PBEsol gives Ag₃OI (No. 221) a density of electronic states g(E) within roughly 0.2 eV on either side of the Fermi level of 0.275 states/eV per atom, a Voigt–Reuss–Hill shear modulus of 3.16 GPa, a polycrystalline Young's modulus (Hill) of 9.37 GPa, a c11 of 90.89 GPa, a c12 of 73.00 GPa and a c44 of 1.30 GPa.
Experiment gives unstrained Ti (P63/mmc) a plasma energy of 2.52 eV (Drude fit by eye to infrared optical constants). PBEsol predicts that alpha-Ti (No. 194) ((0001)-plane biaxial strain: +3%, cell clamped out of plane) has a density of electronic states g(E) within roughly 0.2 eV on either side of the Fermi level of 1.122 states/eV per atom, a Fermi-surface average of vF of 2.647 10⁵ m/s, a direction-averaged ωp of 3.855 eV, a basal-plane Drude plasma energy ħω_p of 3.920 eV, an unscreened plasma frequency along c of 3.721 eV and a direction-averaged ρλ of 11.57 10⁻¹⁶ Ω m².
PBEsol+SOC gives kotulskite (PdTe) (P63/mmc) (-2.4% uniaxial strain along [0001]) a density of electronic states g(E) within roughly 0.2 eV on either side of the Fermi level of 0.512 states/eV per atom and a Fermi-surface average of vF of 5.548 10⁵ m/s.
PBEsol gives RuCu₂Al (No. 216) (remark: doubtful) a density of electronic states g(E) within roughly 0.2 eV on either side of the Fermi level of 0.365 states/eV per atom.
PBE gives TaTiC (P3m1) (on the lattice of TaVC) a density of electronic states g(E) within roughly 0.2 eV on either side of the Fermi level of 0.847 states/eV per atom and a Fermi-surface average of vF of 3.065 10⁵ m/s.
r2SCAN predicts that HfAl₂ (No. 191) (remark: doubtful) has a density of electronic states g(E) within roughly 0.2 eV on either side of the Fermi level of 0.418 states/eV per atom.
WC gives W2Si3 (I4/mmm) (on the lattice of W2Al3) a density of electronic states g(E) within roughly 0.2 eV on either side of the Fermi level of 0.633 states/eV per atom.
LDA gives antifluorite Mg₂Pb a density of electronic states g(E) within roughly 0.2 eV on either side of the Fermi level of 0.077 states/eV per atom.